compound & space group & case & method & result & experiment \\
\hline
trigonal NbVC & P3m1, No. 156 & - & r2SCAN & volume 12 Å³/atom & - \\
rhombohedral LiYS2 & R-3m, No. 166 & constrained to the LiYSe2 lattice & PBEsol & mean distance to the nearest neighbour 2.790 Å; mean distance from the S site to its 6 nearest neighbours 2.814 Å & - \\
fluorite-type strontium chloride & - & pressurized to 3 GPa & PBE & volume 27 Å³/atom & SrCl2 (Fm-3m) at ambient pressure: volume = 28.23 Å³/atom (diffraction) \\
trigonal BeZnS2 & P3m1, No. 156 & +1% uniaxial strain parallel to [0001] & LDA (VWN) & calculated smallest direct gap 2.952 eV & - \\
loellingite iron diarsenide & - & - & PET-OMAD-S+D3(BJ) (machine-learned potential) & volume 14 Å³/atom & volume = 15.24 Å³/atom (diffraction) \\
hexagonal HfTaCu2 & P-6m2, No. 187 & - & r²SCAN+SOC & volume 16 Å³/atom & - \\
cubic Ta (tantalum) & Im-3m, No. 229 & +0.5% (001) biaxial strain & PBEsol & resistivity from phonons at 300 K (in the basal plane) 12.78 μΩ cm; resistivity from phonons at 300 K (along c) 12.47 μΩ cm; electron-phonon coupling constant λ 0.948; electrons' mean free path at 300 K 3.652 nm & unstrained Ta (Im-3m): resistivity = 13.5 μΩ cm (bulk), electron–phonon coupling constant = 0.67 (by McMillan's formula, inverted McMillan formula from Tc and the Debye temperature); unstrained Ta (bcc, Im-3m): resistivity = 12.45 μΩ cm (298 K) \\
rutile tin dioxide & - & -1.5% (001) biaxial strain & AM05 & mean electron mass 0.19 m_e & unstrained SnO2 (P42/mnm): electron mass = 0.3 m_e (density-of-states) \\